Simulation summary

Formula, Symmetry, Case, measured, Functional, Result
orthorhombic Br3CsPb, Pnma, +2% uniaxial strain along [100], "unstrained Br3CsPb (Pnma): volume = 39.66 Å³/atom (293 K, diffraction)", DFT-PBEsol, volume 37.0 Å³/atom
O4SiTi, P2, -, -, DFT-PBE, lattice constant a 5.923 Å; lattice constant b 5.411 Å; lattice constant c 9.381 Å; density 2.319 g/cm³; mean distance to the nearest neighbour 1.683 Å; β of the conventional cell 90.11 °